With PBEsol, we obtain for TaRu4NiAl2 in R-3m a formation energy of -0.5 eV/atom.

Calculations on Mg2AuInS4 in I-42m (+3% biaxial strain in the (001) plane, other dimensions held) with HSE06 yield a mean electron effective mass of 0.20 m_e.

Calculations on Pb2Sn2SeS3 in I4/mmm with r2SCAN yield a formation energy of -0.5 eV/atom.

Calculations on ZnS (zinc monosulfide) in P6_3mc (+2% isotropic strain within the (0001) plane) with PBEsol yield a volume of 20 Å³/atom. In experiments on unstrained ZnS (16-layer polytype, P63mc), the volume is 19.78 Å³/atom (diffraction).

With HSE06, we obtain for ordered Sr0.75Ca0.25O in Pm-3m a volume of 16 Å³/atom.

Calculations on Mg2Sc2Pt3 in R-3m with r2SCAN yield a formation energy of -1.1 eV/atom.

Calculations on InGa2B2Bi5 in R3m (+1.2% isotropic strain within the (0001) plane) with PBEsol (remark: doubtful) yield an energy relative to the unstrained cell of 2.130 meV/atom.

Calculations on AuCdAlTe3 in Cm with PET-MAD-S 1.6 (machine-learned potential) (remark: without LO-TO splitting) yield a highest zone-center phonon frequency of 323 cm-1.

Calculations on Bi2Sb4SeTe8 in Cm with evGW0@r2SCAN yield a calculated smallest direct gap of 0.528 eV.

Calculations on Mg5Zn in Amm2 (+2% biaxial strain in the (100) plane) with r2SCAN yield a lattice constant a of 4.917 Å, a lattice constant b of 3.233 Å, a lattice constant c of 16.18 Å, a density of 2.413 g/cm³, a mean distance to the nearest neighbour of 3.044 Å and a shortest distance from Mg to its first shell of neighbours of 3.020 Å.

With PBEsol, we obtain for Ga2NSb in P3m1 a volume of 18 Å³/atom.

Calculations on ordered ScTe0.75Se0.25 in Pm-3m (ordered Imma structure with 50% unlike-atom pairs) with MS-B86bl yield a density of states within about 0.4 eV of the Fermi level of 0.788 states/eV per atom.

Calculations on IBr3 in P-1 with TASK (remark: doubtful) yield a mean electron effective mass of 0.66 m_e.

With EAM (force field), we obtain for Ti4AgAl5 in P4/mmm a bulk modulus of 72 GPa.

With r2SCAN, we obtain for Cs4NiO4 in C2/m a volume of 23 Å³/atom.

With PBEsol+D3, we obtain for K2NiF4-type dicalcium germanate in I4/mmm a hole mass (harmonic mean over directions) of 1.240 m_e.